Calculated properties

PBEsol predicts that a (100)-oriented film of Ti₂Pd₂Ag (about 15 Å thick (on the ordered crystal's own axes), with Ni for the outermost Pd) has a mean nearest-neighbor separation of 2.603 Å, a geometric thickness (center to center of the outermost atoms) of 13.17 Å and a shortest interatomic distance between a substituted site and the remainder of the film of 2.436 Å. PET-OMat-S (machine-learned potential) gives the (101) surface plane of Sc₂Sb (P4/nmm) (11.0 Å film) a specific surface energy of 1.3 J/m^2. vdW-DF-C09 gives a (010) film of IrNiO4 (about 12 Å thick ({110} on the underlying tetragonal axes)) a DOS within ~0.2 eV of E_F of 0.673 states/eV per atom, a spin polarisation near the Fermi level of -8.86 % and a largest local magnetic moment (spin contribution) of 0.867 Bohr magnetons. SevenNet-l3i5 (machine-learned potential) gives neutral antisite Co on the Cu sublattice (Co_{Cu}) (next to 10 Co and 2 Cu) in Co₅NiCu₂ (Pmm2) (32-atom cell, from the pure elements) a formation energy of -0.3 eV. PBEsol predicts that a neutral Ti vacancy (site 1 of 3) in Ti5Ru4Zn (P4/mmm) (40-atom cell, from the pure elements) (remark: doubtful) has a formation energy of 4.2 eV. HSE12 predicts that ScZrGa₄ (Imm2) has a DOS within ~0.2 eV of E_F of 0.275 states/eV per atom. r²SCAN gives the (010) surface plane of MnFe₂Ni₃ (Amm2) (5.2 Å film) a computed band gap E_g of 0.0 eV. HSE06 gives Si replacing Ga (Si_{Ga}) (site 2 of 3) in Ga₃Al₅Sb₈ (R3m) (11.1% Si) a computed largest eigenvalue gap in the neighborhood of the Fermi level of 0.633 eV and a computed ε(lowest unoccupied) − ε(highest occupied) of 0.000 eV. PBEsol gives the (010) surface plane of Hg₅Se₃Te₂ (Imm2) (11.1 Å film) a specific surface energy of 0.2 J/m^2. MACE-MPA-0+D3(BJ) (machine-learned potential) gives ZrTiSi₂O₈ (I4̄m2) a volume per atom of 11 A^3/atom. PBEsol+DMFT predicts that ZrTiW₂Si₈ (C222) has a max. long-lived d moment (PM state) of 0.080 Bohr magnetons and a largest instantaneous d-electron local moment of 1.635 Bohr magnetons. HISS gives the (110) surface plane of RuIr₃ (P4/mmm) (5.7 Å film) (remark: doubtful: it includes the strain energy of another functional's geometry) a specific surface energy of 3.8 J/m^2. r²SCAN predicts that P substituting for As in Sr2As (I4/mmm) (1 in 10) has a substitution energy E_sub of 0.3 eV. r2SCAN+D3(BJ) gives the (110) surface plane of Ge₃Si (I4̄2d) (15.9 Å film, hydrogen-capped) an electron affinity χ of 3.3 eV. PBEsol predicts that Al substituting for Ga in In2Ga2P3As (Fmm2) (1 in 8) has a computed largest eigenvalue gap in the neighborhood of the Fermi level of 0.675 eV and a computed ε(lowest unoccupied) − ε(highest occupied) of 0.675 eV. r2SCAN+rVV10 gives the (100) surface of Hf2TiCrN4 (I-4m2) (6.6 Å film) (remark: doubtful: it includes the strain energy of another functional's geometry) a specific surface energy of 1.7 J/m^2. PBEsol gives Ca₆AgGa₅ (Cmmm) a volume per atom of 24 A^3/atom. BEEF-vdW gives N replacing B (N_{B}) (next to 1 B and 2 C) in YB₂C (Pbam) (1 in 16) (remark: doubtful: it includes the strain energy of another functional's geometry) a substitution energy E_sub of 1.8 eV. HSE12 gives the (010) surface plane of PbCd₂Se₃ (C2/c) (18.5 Å film) an electron affinity χ of 3.8 eV. r²SCAN predicts that the (11-20) surface of Cd2SnS2Se (P3m1) (9.9 Å film) has a computed minimum direct energy gap of 0.757 eV. r2SCAN+D3(BJ) gives ZrTiS₂Se₂ (C2/m) a lattice constant a of 6.238 Å, a b of 3.605 Å, a length of lattice vector c of 11.81 Å, a theoretical density of 4.514 g cm⁻³, a mean nearest-neighbor separation of 2.559 Å and an average distance d_avg from Zr to the 6 nearest atoms of 2.654 Å. r2SCAN+SOC gives AuSn₅Sb₄ (I4/mmm) (remark: doubtful: it includes the strain energy of another functional's geometry) a heat of formation of 0.0 eV atom⁻¹. PBEsol gives Ag replacing Zn (Ag_{Zn}) in Y₂Co₂Zn (P4/mbm) (1 in 6) a DOS within ~0.4 eV of E_F of 0.939 states/eV per atom. In experiments on Hf2SSe3 (alloy, P-3m1), the band gap is 1.35 eV (300 K, optical absorption edge). HSE06 gives Hf₂SSe₃ (P3m1) a computed largest eigenvalue gap in the neighborhood of the Fermi level of 1.143 eV and a computed ε(lowest unoccupied) − ε(highest occupied) of 1.143 eV. PBEsol gives Ba₂PN₃ (P1̄) a volume per atom of 17 A^3/atom. PBEsol+DMFT predicts that the (110) surface plane of Rb₂AgNiF₆ (Fm3̄m) (5.9 Å film) has a max. long-lived d moment (PM state) of 1.804 Bohr magnetons and a largest instantaneous d-electron local moment of 1.861 Bohr magnetons. PBEsol predicts that the (010) surface of Hf2ZrCN2 (Immm) (11.4 Å film) has a DOS within ~0.2 eV of E_F of 0.276 states/eV per atom. HSE06 predicts that the (101̄0) surface plane of Ti₃Nb₃GeSi₂ (P6̄2m) (17.7 Å film) (remark: doubtful: it includes the strain energy of another functional's geometry) has a specific surface energy of 2.7 J/m^2. r²SCAN gives Hf₃NbC₂Si₂ (P3m1) a DOS within ~0.2 eV of E_F of 0.446 states/eV per atom. r²SCAN gives Sr replacing Rh (Sr_{Rh}) in WRh₃ (P6₃/mmc) (1 in 18) a DOS within ~0.4 eV of E_F of 0.737 states/eV per atom. r²SCAN predicts that Sb replacing Si (Sb_{Si}) in Ba₅Ga₅Si (P6̄m2) (1 in 4) (remark: doubtful) has a substitution energy E_sub of -2.3 eV. r2SCAN+D3(BJ)-ATM gives Mo₃W₅N₈ (C2/m) (remark: doubtful: it includes the strain energy of another functional's geometry) a formation energy referenced to the P63/mmc phases of MoN and WN of 3.560 meV per atom.